Calculated properties

* TaTi4C5 in R-3m, +1.5% biaxial strain in the (0001) plane, other dimensions held: PBEsol average nearest-neighbor distance 2.178 angstrom, shortest C nearest-neighbour distance 2.163 angstrom, d_max from C to its first coordination shell 2.205 angstrom
* Ba2TiSnO6 in Pmm2, +1% biaxial strain in the (001) plane: rigid-ion Morse (force field) (remark: doubtful) average volume per atom 13.6 Å³/atom
* ZnCl2 in R-3m, at 1.5 GPa: PBE+D3(BJ) static dielectric constant ε_0 8.9
* LuGa3 in Pm-3m: PBE average volume per atom 18.8 Å³/atom; vs observed: volume = 18.11 Å³/atom (diffraction)
* CdZn3S3Se in Cm: r2SCAN lowest zone-center optical phonon frequency (negative if imaginary) 51.78 cm-1, mean electronic dielectric constant ε_∞ 5.628, directionally averaged long-wavelength refractive index 2.372
* In4AlN3P2 in R3m: PBE E_f -0.03 eV atom⁻¹
* ordered Ge0.75Si0.25 in P-6m2, -2% uniaxial strain along [0001]: PBEsol lowest zone-center optical phonon frequency (negative if imaginary) 46.09 cm-1
* ordered Hf0.5Zr0.5O2 in P-4m2, +4.5% shear strain between [001] and [110]: r2SCAN (remark: without LO-TO splitting) highest Γ-point phonon frequency 669 cm-1
* Al2AsBi in R3m: LDA (remark: without LO-TO splitting) highest Γ-point phonon frequency 352 cm-1
* Mo4SSe5Te2 in Pm, -0.75% uniaxial strain along [010]: PBE+D3(BJ) average volume per atom 20.3 Å³/atom
* IrNi2Si6 in Immm: PET-OMat-S (machine-learned potential) E_f -0.42 eV atom⁻¹
* rutile VO2 in P4_2/mnm, at 10 GPa: r2SCAN lattice constant a 4.515 angstrom, c lattice constant 2.741 angstrom, calculated density 4.928 g/cc, average nearest-neighbor distance 1.888 angstrom, shortest V nearest-neighbour distance 1.888 angstrom, d_max from V to its first coordination shell 1.895 angstrom; vs observed: VO2 (rutile, P42/mnm) at ambient pressure: a = 4.53, c = 2.869 Å (high-temperature tetragonal phase); VO2 (tetragonal, P42/mnm) at ambient pressure: density = 4.65 g/cm³ (theoretical density)
* Cu2PbO2 in C2/c: MACE-MPA-0 (machine-learned potential) E_f -0.80 eV atom⁻¹
* AlB2N2P in Cm, -0.5% uniaxial strain along [001]: PBEsol calculated minimum direct band gap 1.768 eV
* sphalerite (ZnS), +2.25% shear strain between [001] and [110]: PBEsol calculated band-gap energy 2.02 eV; vs observed: unstrained ZnS (β, F-43m): band gap = 3.6 eV (0 K)
* Sr2TiRuO6 in I4/m, +1% biaxial strain in the (001) plane: PBE lattice constant a 5.629 angstrom, c lattice constant 7.864 angstrom, calculated density 5.600 g/cc, average nearest-neighbor distance 2.119 angstrom, shortest O nearest-neighbour distance 1.952 angstrom, d_max from O to its first coordination shell 2.003 angstrom
* PbSi7C8 in P3m1, -3% uniaxial strain along [0001]: PBE energy relative to the unstrained structure 15.43 meV per atom, uniaxial normal stress (compression negative) -14.59 GPa
* HfTaNb2N4 in P3m1: AM05 density of electronic states g(E) within roughly 0.2 eV on either side of the Fermi level 0.183 states/eV per atom
* ordered W0.25Mo0.75Te2 in Pmm2: rev-vdW-DF2 E_f -0.21 eV atom⁻¹
* NaSc2CuO4 in C2/m: WC conduction-band effective mass 0.60 m₀
* HfTaC2 in P4/mmm, on the lattice of TiTaC2: LDA (VWN) density of electronic states g(E) within roughly 0.2 eV on either side of the Fermi level 0.257 states/eV per atom, avg. Fermi velocity v_F 8.105 10⁵ m/s
* ordered In0.5Ga0.5AlSe3 in Cm, +2.4% biaxial strain in the (001) plane, other dimensions held: r2SCAN (remark: doubtful) hole effective mass (harmonic mean over directions) 0.793 m₀
* Ba2AlTaO6 in P4/mmm: SevenNet-0 (machine-learned potential) K_0 149 GPa
* ordered In0.5Al0.5YN2 in P-4m2: LDA (remark: doubtful: the gap is so narrow that the bands may be inverted) conduction-band effective mass 0.19 m₀